Calculated properties

cubic BaTiIrGa (space group F-43m) by r2SCAN => volume 19.5 Å³/atom
trigonal In2Al4AsSb5 (space group P3m1) by BLYP => volume 32.8 Å³/atom
orthorhombic ordered Mg0.5Zn0.5S (space group Pna2_1) by PET-OMat-S (machine-learned potential) => volume 21.7 Å³/atom
hexagonal close-packed Ir, +3.6% equibiaxial strain in (11-20) by PET-OMat-S (machine-learned potential) => volume 15.3 Å³/atom; vs measured: unstrained Ir (Fm-3m): volume 14.15 Å³/atom (diffraction)
CuAl2-type Zr2Ni by HSE06 => volume 18.3 Å³/atom; vs measured: volume 18.32 Å³/atom (diffraction)
orthorhombic ordered In0.5Al0.5P0.5Sb0.5 (space group Pmc2_1) by HISS+SOC => volume 26.7 Å³/atom
rhombohedral ordered PbGe0.5Sn0.5 (space group R-3m) by HISS => volume 34.2 Å³/atom
hexagonal La2AgCuSi2 (space group P-6m2) by LDA => volume 21.3 Å³/atom
tetragonal TiMo2Pt2Al3 (space group P4mm) by r2SCAN-L => volume 15.2 Å³/atom
tetragonal Cu2CaGeS4 (space group I-42m) by r2SCAN => volume 20.4 Å³/atom
monoclinic CuNiGe3O8 (space group Cm), -2.25% equibiaxial strain in (100) by PET-OMat-S (machine-learned potential) => volume 10.4 Å³/atom
hexagonal ZrAgAl (space group P-6m2) by PBEsol => volume 18.2 Å³/atom